DFT results

| Formula | Symmetry | System | experimental value | Method | Remark | Result |
|---|---|---|---|---|---|---|
| TaMoO4 | - | sheet | - | PBEsol | - | density of states within about 0.2 eV of the Fermi level 0.299 states/eV per atom |
| Al2O6PbSr | P4/mmm | - | - | r2SCAN | - | volume 10.7 Å³/atom |
| ordered Mg0.5Zn0.5Al2O4 | F-43m | +0.75% biaxial strain parallel to (001) | - | PBE | - | volume 9.8 Å³/atom |
| C5Ge2Si4Ta3 | Cm | - | - | PBE | - | density of states within about 0.4 eV of the Fermi level 0.257 states/eV per atom |
| AlAs2Sc | P3m1 | - | - | PET-OMat-S (machine-learned potential) | without LO-TO splitting | highest zone-center phonon 318 cm-1 |
| GaInO3 | C2/m | - | GaInO3 (P63/mmc): volume 11.42 Å³/atom (diffraction) | PET-OMat-S (machine-learned potential) | - | volume 12.1 Å³/atom |
| Al6AsP5 | C222 | - | - | GFN1-xTB (tight binding) | without LO-TO splitting | highest zone-center phonon 404 cm-1 |
| ordered In0.5Al0.5Sb | P-4m2 | - | - | PBEsol | - | lowest optical phonon at the zone centre (negative if imaginary) 47.12 cm⁻¹ |